{"compound": "tetragonal Sc3Co2Zn", "space_group": "P4/mmm, tetragonal", "system": "ferromagnetic order", "method": "GGA-PBEsol", "remark": "doubtful", "total magnetic moment per atom [μB per atom]": 0.06}
{"compound": "trigonal Pd3Nb2S8", "space_group": "P-3m1, trigonal", "method": "rVV10", "computed energy band gap [eV]": 0.91}
{"compound": "MnNi3", "space_group": "I4/mmm", "method": "GGA-PBEsol", "density ρ [g/cm3]": 8.924, "average nearest-neighbor distance ⟨d_NN⟩ [Å]": 2.470, "unit-cell parameter a [Å]": 3.501, "c lattice constant [Å]": 14.03, "mean bond length between the Ni site and its 12 nearest neighbours [Å]": 2.477}
{"compound": "hexagonal LaTiZr6", "space_group": "P-6m2, hexagonal", "method": "GGA-PBEsol", "electronic DOS in a window of about ±0.2 eV centered on the Fermi energy [states/eV per atom]": 1.055}
{"compound": "tetragonal La3Fe2O7", "space_group": "I4/mmm, tetragonal", "method": "MACE-MPA-0 (machine-learned potential)", "remark": "without LO-TO splitting", "highest phonon wavenumber at q = 0 (without LO–TO splitting) [cm-1]": 584}
{"compound": "monoclinic Na4MgSi2Se6", "space_group": "C2, monoclinic", "system": "-1% [100] uniaxial strain", "method": "B1WC", "computed lowest direct band-gap energy E_dir [eV]": 3.812, "observed": "unstrained Na4MgSi2Se6 (C2): band gap = 2.85 eV (UV-vis-NIR diffuse reflectance)"}
{"compound": "tetragonal PbBiSe2F", "space_group": "P4/nmm, tetragonal", "method": "GGA-PBEsol", "extinction coefficient κ (λ = 193 nm)": 1.698}
{"compound": "rhombohedral Nb2AuAl3", "space_group": "R-3m, rhombohedral", "system": "cell parameters taken from Nb2NiAl3", "method": "HSE", "c44 [GPa]": 150.5, "Hill-averaged Poisson ratio": 0.239, "polycrystalline longitudinal sound velocity [km s⁻¹]": 7.007, "transverse wave speed c_T in a polycrystalline solid [km s⁻¹]": 4.105, "Θ_D (elastic) [K]": 552.7}
{"compound": "monoclinic Hf2Pd3Au4", "space_group": "C2/m, monoclinic", "system": "uniaxially strained by +2.4% along [010], zero transverse strain", "method": "r²SCAN", "computed energy band gap [eV]": 0.00}
{"compound": "hexagonal Zr4GaSiC2", "space_group": "P-6m2, hexagonal", "system": "+2.4% equibiaxial strain in (10-10), other strain components zero", "method": "r²SCAN", "average nearest-neighbor distance ⟨d_NN⟩ [Å]": 2.476, "minimum distance from Zr to its nearest neighbors [Å]": 2.301, "first-shell Zr bond distance (max.) [Å]": 2.351}
{"compound": "hexagonal LaCu3Al2", "space_group": "P6/mmm, hexagonal", "method": "HSE", "softest optical mode frequency at q = 0 (negative if unstable) [cm-1]": 44.04}
{"compound": "pyrochlore Bi2Sn2O7", "space_group": "Fd-3m", "method": "MACE-MPA-0 (machine-learned potential)", "V/N [Å³/atom]": 14.0}
{"compound": "rhombohedral Pd3Se2", "space_group": "R32, rhombohedral", "method": "DFT-LDA", "computed energy band gap [eV]": 0.00}
{"compound": "DyCu2Si2", "space_group": "I4/mmm", "method": "r²SCAN", "remark": "doubtful: the cells may be in different spin or electronic states, so their differences needn't come from the stated change", "electronic DOS in a window of about ±0.2 eV centered on the Fermi energy [states/eV per atom]": 0.517, "spin polarization ratio near the Fermi energy [%]": -52.92}
{"compound": "wurtzite-stannite Cu2CdSiSe4", "method": "TASK", "E_onset (α = 10 μm⁻¹) [eV]": 2.886, "spectral reflectance at 589 nm [%]": 22.58, "n(589 nm)": 2.803, "extinction coefficient κ (λ = 589 nm)": 0.141, "n(193 nm)": 2.208, "extinction coefficient κ (λ = 193 nm)": 1.485}
{"compound": "tetragonal In4GeS3", "space_group": "I4/mmm, tetragonal", "system": "pressure: 1 GPa", "method": "r²SCAN", "relative change in volume ΔV/V_0 [%]": -1.415}